{"compound": "Mg3NiO4", "space_group": "Pm-3m", "method": "hybrid DFT (HSE06)", "ion-clamped dielectric constant": 3.54, "refr. index": 1.88, "birefringence": 0.000, "normal-incidence reflectance below the band gap": 0.094, "αe [Å³ per formula unit]": 8.12}
{"compound": "BaSr2PbF8", "space_group": "#139", "method": "DFT (r2SCAN)", "phonon-induced slope of Eg(T) at 300 K without thermal expansion [meV/K]": -2.20, "fixed-lattice el-ph contribution to ΔEg(ZPR) [meV]": -925, "electron-phonon renormalization of the band gap at 300 K (fixed lattice) [meV]": -1291}
{"compound": "BiScIrO6", "space_group": "#163", "system": "at 300 K", "method": "DFT (r2SCAN)", "wavenumber below which modes carry 50% of the heat in a polycrystal with 100 nm grains [cm⁻¹]": 62, "wavenumber below which modes carry 90% of the heat in a polycrystal with 100 nm grains [cm⁻¹]": 328}
{"compound": "gamma-eucryptite (LiAlSiO4)", "space_group": "Pc", "method": "DFT (r2SCAN)", "root-mean-square displacement of lithium atoms along a at 298 K [Å]": 0.108, "square root of the b-axis mean-square displacement of Li at 298 K [Å]": 0.108, "rms vibrational amplitude of lithium in the c direction at 298 K [Å]": 0.125, "root-mean-square displacement of aluminum atoms along a at 298 K [Å]": 0.077, "square root of the b-axis mean-square displacement of Al at 298 K [Å]": 0.070, "rms vibrational amplitude of aluminum in the c direction at 298 K [Å]": 0.075}
{"compound": "AuScSnTe3", "space_group": "#11", "system": "p-type carriers", "method": "r2SCAN + SOC", "remark": "The undoped crystal's own electrons and holes change the coefficient by 10 μV/K or more up to 10¹⁹ per cm³ at 600 K and up to 10²⁰ at 900 K, and the second set's often at heavier doping and lower temperature too. Those values hang on the gap, and on giving electrons and holes the same relaxation time. r2SCAN usually makes a gap too narrow. HSE06 gives these bands a gap of 0.54 eV", "Seebeck coefficient (1e+18 cm⁻³ doping, 300 K) [μV K⁻¹]": 500, "Seebeck coefficient (1e+19 cm⁻³ doping, 300 K) [μV K⁻¹]": 313, "Seebeck coefficient (1e+20 cm⁻³ doping, 300 K) [μV K⁻¹]": 129, "Seebeck coefficient (1e+21 cm⁻³ doping, 300 K) [μV K⁻¹]": 20}
{"compound": "CrO3 (chromium trioxide)", "space_group": "#40", "method": "DFT (r2SCAN)", "powder SHG coefficient [pm/V]": 6.06, "largest second-harmonic generation d coefficient for all-parallel polarisations [pm/V]": 10.7, "Miller's delta [pm/V]": 0.216}
{"compound": "Ca2Ge", "space_group": "Pnma", "method": "DFT (r2SCAN)", "frequency of the most intense IR-active phonon [cm⁻¹]": 133, "IR intensity of the most intense mode [km/mol]": 309, "total IR intensity [km/mol]": 1098, "highest polar LO phonon frequency [cm⁻¹]": 227}
{"compound": "Sm3OsO7", "space_group": "#63", "method": "DFT (r2SCAN)", "first-neighbor distance r(Os–O) [Å]": 1.95, "first-neighbor distance r(Sm–O) [Å]": 2.27}
{"compound": "MgGa2SnN4", "space_group": "#121", "method": "DFT (r2SCAN)", "average frequency weighted by the Mg partial VDOS [cm⁻¹]": 352, "average frequency weighted by the Ga partial VDOS [cm⁻¹]": 229, "average frequency weighted by the Sn partial VDOS [cm⁻¹]": 194, "average frequency weighted by the N partial VDOS [cm⁻¹]": 559}
{"compound": "Na2Ho2B2TeO10", "space_group": "#14", "system": "at 300 K", "method": "DFT (r2SCAN)", "phonon frequency at which cumulative κ_lat reaches 50% of the total [cm⁻¹]": 55, "phonon frequency at which cumulative κ_lat reaches 90% of the total [cm⁻¹]": 136}
{"compound": "RbTbSe2", "space_group": "#166", "observed": "volume = 30.37 Å³/atom (153 K, diffraction)", "method": "r2SCAN+rVV10", "cell volume per atom [A^3/atom]": 30}
{"compound": "ScRh3", "space_group": "Pm-3m", "method": "DFT (r2SCAN)", "vib. free energy (50 K) [meV atom⁻¹]": 30, "vib. free energy (100 K) [meV atom⁻¹]": 27, "vib. free energy (200 K) [meV atom⁻¹]": 9, "vib. free energy (298 K) [meV atom⁻¹]": -20, "vib. free energy (600 K) [meV atom⁻¹]": -153, "vib. free energy (1000 K) [meV atom⁻¹]": -388}